Computed values

1. α-quartz GeO2: rigid-ion Morse (force field) shear modulus (Hill average) 21.37 GPa, Young's modulus (Hill average) 36.36 GPa, elastic constant C11 49.17 GPa, elastic constant C12 -11.53 GPa, elastic constant C13 -6.75 GPa, elastic constant C33 36.20 GPa [experimental value: C11 68.1 GPa (single crystal, Brillouin scattering), C12 25.1 GPa (single crystal, Brillouin scattering), C13 32 GPa (single crystal, Brillouin scattering), C33 118.8 GPa (single crystal, Brillouin scattering); GeO2 (amorphous): shear modulus 18.7 GPa (glass, listed for glass transition range), Young's modulus 43 GPa]
2. Mg4ScRh5 [P4/mmm]: PBEsol shear modulus (Hill average) 65.13 GPa, Young's modulus (Hill average) 167.7 GPa, elastic constant C11 203.6 GPa, elastic constant C12 97.37 GPa, elastic constant C13 95.90 GPa, elastic constant C33 198.3 GPa
3. BeZnTe2 [Cm, monoclinic]: r2SCAN shear modulus (Hill average) 32.25 GPa, Young's modulus (Hill average) 80.87 GPa, Poisson's ratio (Hill average) 0.254, longitudinal speed of sound in a polycrystal 4.262 km/s, transverse speed of sound in a polycrystal 2.448 km/s, elastic Debye temperature 275.3 K
4. MnFe3Al2B4 [Cm, monoclinic]: SevenNet-l3i5 (machine-learned potential) shear modulus (Hill average) 93.98 GPa, Young's modulus (Hill average) 244.6 GPa, highest zone-centre vibration of the computed cell 742.5 cm⁻¹, energy of mixing from Mn2AlB2 and Fe2AlB2 in the Cmmm structure -4.885 meV/atom, Poisson's ratio (Hill average) 0.301, longitudinal speed of sound in a polycrystal 7.546 km/s
5. Lu3Sc3Al2N [Fmm2, orthorhombic]: PET-OMAD-S (machine-learned potential) shear modulus (Hill average) 44.14 GPa, Young's modulus (Hill average) 110.5 GPa, highest zone-centre vibration of the computed cell 459.6 cm⁻¹, energy of mixing from Sc6Al2N and Lu6Al2N in the Fm-3m structure 27.76 meV/atom, Poisson's ratio (Hill average) 0.252, longitudinal speed of sound in a polycrystal 4.485 km/s
6. RbLiRuF6 [P312, trigonal]: SevenNet-0 (machine-learned potential) shear modulus (Hill average) 10.76 GPa, Young's modulus (Hill average) 28.53 GPa, elastic constant C11 44.20 GPa, elastic constant C12 21.89 GPa, elastic constant C13 19.23 GPa, elastic constant C33 37.28 GPa
7. HfZr2Pt2Se10 [C2/m]: PET-MAD-S 1.6+D3(BJ) (machine-learned potential) shear modulus (Hill average) 16.47 GPa, Young's modulus (Hill average) 42.12 GPa, highest zone-centre vibration of the computed cell 245.7 cm⁻¹, energy of mixing from Hf3Pt2Se10 and Zr3Pt2Se10 in the C2/m structure -1.982 meV/atom, Poisson's ratio (Hill average) 0.278
8. LuScNi2Ga4 [Amm2, orthorhombic]: PET-OMat-S (machine-learned potential) shear modulus (Hill average) 53.25 GPa, Young's modulus (Hill average) 135.7 GPa, highest zone-centre vibration of the computed cell 235.1 cm⁻¹, energy of mixing from ScNiGa2 and LuNiGa2 in the Cmcm structure 2.162 meV/atom, Poisson's ratio (Hill average) 0.274, longitudinal speed of sound in a polycrystal 4.654 km/s
9. InAlBP3 [P3m1]: PET-OMAD-S (machine-learned potential) shear modulus (Hill average) 31.71 GPa, Young's modulus (Hill average) 84.59 GPa, elastic constant C11 122.2 GPa, elastic constant C12 52.59 GPa, elastic constant C13 57.24 GPa, elastic constant C33 207.6 GPa
10. Ta3S5 [P1, triclinic]: MACE-MPA-0 (machine-learned potential) shear modulus (Hill average) 51.74 GPa, Young's modulus (Hill average) 128.4 GPa, Poisson's ratio (Hill average) 0.240
11. Mo5B2P [I4/mcm, tetragonal]: PET-OMat-S (machine-learned potential) shear modulus (Hill average) 111.1 GPa, Young's modulus (Hill average) 292.6 GPa, elastic constant C11 441.8 GPa, elastic constant C12 162.5 GPa, elastic constant C13 210.5 GPa, elastic constant C33 348.3 GPa
12. KHgS [C2/m]: PET-OMAD-S (machine-learned potential) shear modulus (Hill average) 10.08 GPa, Young's modulus (Hill average) 27.13 GPa, Poisson's ratio (Hill average) 0.346, longitudinal speed of sound in a polycrystal 2.790 km/s, transverse speed of sound in a polycrystal 1.355 km/s, elastic Debye temperature 150.4 K
13. Ti2TaMo2 [R-3m, rhombohedral]: MACE-MPA-0 (machine-learned potential) shear modulus (Hill average) 66.48 GPa, Young's modulus (Hill average) 178.6 GPa, elastic constant C11 272.9 GPa, elastic constant C12 141.0 GPa, elastic constant C13 152.7 GPa, elastic constant C33 267.2 GPa
14. Ta3Si5C8 [P3m1, trigonal]: PET-OMAD-S (machine-learned potential) shear modulus (Hill average) 92.99 GPa, Young's modulus (Hill average) 242.3 GPa, elastic constant C11 375.4 GPa, elastic constant C12 108.5 GPa, elastic constant C13 116.0 GPa, elastic constant C33 411.6 GPa
15. PtCu4Ag [C2/m, monoclinic]: PET-OMAD-S (machine-learned potential) shear modulus (Hill average) 46.51 GPa, Young's modulus (Hill average) 127.2 GPa, highest zone-centre vibration of the computed cell 233.2 cm⁻¹, energy of mixing from PtCu5 and PtAg5 in the C2/m structure 17.70 meV/atom, Poisson's ratio (Hill average) 0.367, longitudinal speed of sound in a polycrystal 4.297 km/s
16. La8Sb4AsS3 [C2/m, monoclinic]: MACE-MPA-0 (machine-learned potential) shear modulus (Hill average) 33.75 GPa, Young's modulus (Hill average) 85.11 GPa, highest zone-centre vibration of the computed cell 191.2 cm⁻¹, energy of mixing from La8As5S3 and La8Sb5S3 in the R-3m structure 17.90 meV/atom, Poisson's ratio (Hill average) 0.261, longitudinal speed of sound in a polycrystal 4.181 km/s
17. TiPdIn [P63/mmc, hexagonal]: PET-OMAD-S (machine-learned potential) shear modulus (Hill average) 43.09 GPa, Young's modulus (Hill average) 116.9 GPa, elastic constant C11 224.9 GPa, elastic constant C12 132.8 GPa, elastic constant C13 69.87 GPa, elastic constant C33 234.9 GPa
18. WRuCu2 [P4/mmm, tetragonal]: MACE-MPA-0 (machine-learned potential) shear modulus (Hill average) 77.86 GPa, Young's modulus (Hill average) 211.0 GPa, elastic constant C11 331.1 GPa, elastic constant C12 263.5 GPa, elastic constant C13 181.9 GPa, elastic constant C33 296.5 GPa
19. Pd3Pt3CoAl2 [Cm, monoclinic]: EAM (force field) (remark: doubtful: it relaxed to a cell whose proportions differ from the given one's by over 8%) shear modulus (Hill average) 61.47 GPa, Young's modulus (Hill average) 168.3 GPa, highest zone-centre vibration of the computed cell 302.9 cm⁻¹, Poisson's ratio (Hill average) 0.369, longitudinal speed of sound in a polycrystal 4.789 km/s, transverse speed of sound in a polycrystal 2.180 km/s
20. BaPt2In [P63/mmc, hexagonal]: MACE-MPA-0 (machine-learned potential) shear modulus (Hill average) 26.44 GPa, Young's modulus (Hill average) 69.36 GPa, elastic constant C11 129.5 GPa, elastic constant C12 61.74 GPa, elastic constant C13 27.79 GPa, elastic constant C33 83.93 GPa
21. Ho2Fe6BC3 [P-6m2, hexagonal]: PET-OMat-S (machine-learned potential) shear modulus (Hill average) 136.5 GPa, Young's modulus (Hill average) 344.2 GPa, highest zone-centre vibration of the computed cell 694.6 cm⁻¹, energy of mixing from HoFe3B2 and HoFe3C2 in the P6/mmm structure 4.146 meV/atom, Poisson's ratio (Hill average) 0.261, longitudinal speed of sound in a polycrystal 6.667 km/s
22. VCr2Fe6 [Immm, orthorhombic]: MACE-MPA-0 (machine-learned potential) shear modulus (Hill average) 81.45 GPa, Young's modulus (Hill average) 211.4 GPa, highest zone-centre vibration of the computed cell 252.3 cm⁻¹, Poisson's ratio (Hill average) 0.298, longitudinal speed of sound in a polycrystal 6.103 km/s, transverse speed of sound in a polycrystal 3.274 km/s
23. Al3InPAsSb2 [Amm2]: PET-OMat-S (machine-learned potential) shear modulus (Hill average) 29.72 GPa, Young's modulus (Hill average) 75.39 GPa, highest zone-centre vibration of the computed cell 342.4 cm⁻¹, energy of mixing from Al4PAsSb2 and In4PAsSb2 in the Amm2 structure 19.94 meV/atom, Poisson's ratio (Hill average) 0.268, Vickers hardness (empirical estimate) 4.488 GPa
24. La3NTe3 [C2/m, monoclinic]: SevenNet-l3i5+D3(BJ) (machine-learned potential) (remark: doubtful: the cell is unstable against strain in DFT) shear modulus (Hill average) 14.86 GPa, Young's modulus (Hill average) 40.65 GPa, Poisson's ratio (Hill average) 0.368
25. Ba2MgF6 [P-3m1, trigonal]: SevenNet-0 (machine-learned potential) shear modulus (Hill average) 31.25 GPa, Young's modulus (Hill average) 81.52 GPa, elastic constant C11 112.1 GPa, elastic constant C12 42.40 GPa, elastic constant C13 52.48 GPa, elastic constant C33 105.8 GPa
26. ordered Mg0.2Zn0.4Hg0.4S0.6Se0.4 [C2, monoclinic]: PET-OMat-S (machine-learned potential) shear modulus (Hill average) 19.94 GPa, Young's modulus (Hill average) 53.05 GPa, highest zone-centre vibration of the computed cell 317.6 cm⁻¹, energy of mixing from MgZn4S3Se2 and MgHg4S3Se2 in the I-4m2 structure 3.799 meV/atom, Poisson's ratio (Hill average) 0.330, longitudinal speed of sound in a polycrystal 3.798 km/s
27. ordered Mn2Zr0.5Ti0.5Se4 [P-1, triclinic]: PET-OMat-S (machine-learned potential) shear modulus (Hill average) 28.95 GPa, Young's modulus (Hill average) 69.96 GPa, highest zone-centre vibration of the computed cell 226.0 cm⁻¹, energy of mixing from Mn2TiSe4 and Mn2ZrSe4 in the C2/m structure 5.289 meV/atom, Poisson's ratio (Hill average) 0.208, longitudinal speed of sound in a polycrystal 3.760 km/s
28. Ni4CuAuAl10 [C2, monoclinic]: PET-OMat-S (machine-learned potential) shear modulus (Hill average) 51.12 GPa, Young's modulus (Hill average) 134.5 GPa, highest zone-centre vibration of the computed cell 416.4 cm⁻¹, energy of mixing from Ni2CuAl5 and Ni2AuAl5 in the P2 structure -0.716 meV/atom, Poisson's ratio (Hill average) 0.316, longitudinal speed of sound in a polycrystal 5.764 km/s
29. Y2ZnGa3 [P3m1, trigonal]: PET-MAD-S 1.6 (machine-learned potential) shear modulus (Hill average) 46.54 GPa, Young's modulus (Hill average) 114.3 GPa, elastic constant C11 151.2 GPa, elastic constant C12 34.33 GPa, elastic constant C13 54.98 GPa, elastic constant C33 72.10 GPa
30. La4PdPSe2 [P2/m, monoclinic]: PET-OMAD-S (machine-learned potential) shear modulus (Hill average) 14.39 GPa, Young's modulus (Hill average) 40.28 GPa, highest zone-centre vibration of the computed cell 242.9 cm⁻¹, Poisson's ratio (Hill average) 0.400, longitudinal speed of sound in a polycrystal 3.646 km/s, transverse speed of sound in a polycrystal 1.489 km/s
31. ordered Cu2CdSiTe3.5Se0.5 [P1, triclinic]: PET-MAD-S 1.6 (machine-learned potential) shear modulus (Hill average) 17.19 GPa, Young's modulus (Hill average) 46.23 GPa, highest zone-centre vibration of the computed cell 347.9 cm⁻¹, energy of mixing from Cu2CdSiTe4 and Cu2CdSiSe4 in the Aem2 structure 6.422 meV/atom, Poisson's ratio (Hill average) 0.344, longitudinal speed of sound in a polycrystal 3.578 km/s
32. TiAuIn [Cmcm, orthorhombic]: r2SCAN shear modulus (Hill average) 44.44 GPa, Young's modulus (Hill average) 119.4 GPa, Poisson's ratio (Hill average) 0.343, longitudinal speed of sound in a polycrystal 4.154 km/s, transverse speed of sound in a polycrystal 2.029 km/s, elastic Debye temperature 256.8 K